Calculated properties

compound  symmetry  system  method  remark  result  expt.
ordered GaTe₀.₂₅Se₀.₂₅S₀.₅  Pm  -  LDA  -  lowest zone-center optical phonon frequency (negative if imaginary) 47.46 cm⁻¹  -
SrTiO₃  P4/mbm  -  PBEsol  -  average volume per atom 12 Å³ per atom  SrTiO3 (Pm-3m): volume = 11.91 Å³/atom (diffraction)
Na2CaNI  P4/mmm  +1.5% uniaxial strain along [100]  PET-OMat-S (machine-learned potential)  -  average volume per atom 24 Å³ per atom  -
CrAsSe₄  -  nanosheet, biaxial in-plane strain ε = -1.5%  LDA  -  DOS within ~0.2 eV of EF 0.526 states/eV per atom; spin polarization around the Fermi energy 43.73 %; largest local magnetic moment (spin contribution) 2.007 μB; E_strain 5.066 meV/atom; mean normal membrane stress (tension positive) -1.558 N/m  -
MoReTe₄  P-6m2  -  rev-vdW-DF2  -  average volume per atom 25 Å³ per atom  -
AlIn₂P₂As  I-4m2  -  PBEsol  -  average volume per atom 24 Å³ per atom  -
ScTiN₂  P4/mmm  P = 15 GPa  LDA  -  DOS within ~0.2 eV of EF 0.261 states/eV per atom; average Fermi velocity 7.149 10⁵ m/s  -
beta-CsCl  -  -  PBE  -  calculated electronic band gap 5.0 eV  CsCl (Pm-3m): band gap = 8.3 eV
In4PO4Cl  C2/m  -  SevenNet-l3i5 (machine-learned potential)  -  average volume per atom 18 Å³ per atom  -
cubic HfO₂  Fm-3m  -  RPBE  -  calculated Eg^dir 4.046 eV  HfO2 (phase not stated): smallest direct gap = 5.9 eV
Nb₃Mo₃CuAl  Pmm2  -  PET-OMat-S (machine-learned potential)  -  VRH shear modulus G 57.99 GPa; Young's modulus (Voigt–Reuss–Hill average) 156.6 GPa; polycrystalline Poisson's ratio ν (Hill average) 0.351; polycrystalline longitudinal sound velocity 5.473 km s⁻¹; transverse sound velocity vt of the polycrystalline aggregate 2.625 km s⁻¹; θD^el 347.2 K  -
InGaS3  R32  +1.6% biaxial strain in the (0001) plane, other dimensions held  PBEsol  -  E_strain 6.521 meV/atom; average in-plane stress (tensile positive) 3.256 GPa  -
SnSi7  R3  -  GFN1-xTB (tight binding)  -  lowest zone-center optical phonon frequency (negative if imaginary) 65.13 cm⁻¹  -
Sb₂Si₃O₉  P6₃/m  -  PBE+D3(BJ)  -  average volume per atom 14 Å³ per atom  -
MoMnN  F222  -  PET-OMat-S (machine-learned potential)  -  average volume per atom 11 Å³ per atom  -
KNaSbNbO₆  F-43m  (110)-plane biaxial strain: +1.5%  PBEsol  doubtful  orientationally averaged effective hole mass (harmonic average) 1.456 mₑ  -
ordered NbAs₀.₂₅P₀.₇₅  C2  under +4.5% shear between [001] and [010]  r2SCAN  doubtful  DOS within ~0.2 eV of EF 0.092 states/eV per atom  -
wurtzite GaAs  -  -  PBEsol  -  cell length a 3.990 angstrom; c-axis lattice parameter 6.575 angstrom; mass per unit volume 5.300 g cm⁻³; average nearest-neighbor distance 2.448 angstrom  a = 3.989, c = 6.564 Å (powder); GaAs (F-43m): density = 5.3165 g/cm³ (300 K)
RbFeF4  P4/mmm  +1% biaxial strain in the (001) plane  PET-OMat-S (machine-learned potential)  -  E_strain 1.418 meV/atom; average in-plane stress (tensile positive) 1.310 GPa  -
BiSbSe₃  C2/m  -  HSE06  -  calculated electronic band gap 1.0 eV  -
CaCN2  R-3m  +2.4% uniaxial strain along [11-20], other dimensions held  PBE  -  orientationally averaged effective hole mass (harmonic average) 0.895 mₑ; E_strain 2.234 meV/atom; tension-positive uniaxial stress 2.194 GPa  -
Ni2In-type Rb₂S  -  -  PW91  -  calculated Eg^dir 2.158 eV  -
MnZnS₂  Cm  (010)-plane biaxial strain: +2%  LDA  -  net magnetization 0.0 μB/atom  -
ordered VSe₀.₅S₀.₅  Pmmn  (010)-plane biaxial strain: +0.8%  PBEsol  -  average volume per atom 14 Å³ per atom  -
rhombohedral perovskite RbGeI₃  -  (10-10)-plane biaxial strain: +1.5%  PBEsol  -  average in-plane stress (tensile positive) 0.391 GPa  -
Al₇Ga₂P₃As₆  Cm  -  PBE+D3(BJ)  -  calculated electronic band gap 1.4 eV  -
MoSSe  -  nanosheet, -0.75% in-plane uniaxial strain perpendicular to the shortest lattice vector  HSE06@PBE  -  calculated Eg^dir 2.381 eV  -
RuCo₃Si₄  R3  uniaxial [1-100] strain of +1%, laterally clamped  PBEsol  -  calculated electronic band gap 0.0 eV  -
ordered Cs₀.₅Na₀.₅I  P-3m1  -  PBE  doubtful  ne − no 0.037  -
Zn₃As₂S₂Cl₈  C2/m  P = 2 GPa  PBEsol  -  mass per unit volume 3.670 g cm⁻³; average nearest-neighbor distance 2.335 angstrom; shortest center-to-vertex distance in the Cl coordination polyhedron 2.284 angstrom; maximum distance from Cl to its first-shell neighbors 2.858 angstrom; relative volume variation -22.31 %  -
Ta₂O₅  Pbam  -  vdW-DF2  -  average volume per atom 17 Å³ per atom  Ta2O5 (Pmmm): volume = 12.73 Å³/atom (diffraction)
Zr₃NbN₄  P-6m2  -  RPBE  doubtful: it includes the strain energy of another functional's geometry  ΔEf -1.6 eV atom⁻¹  -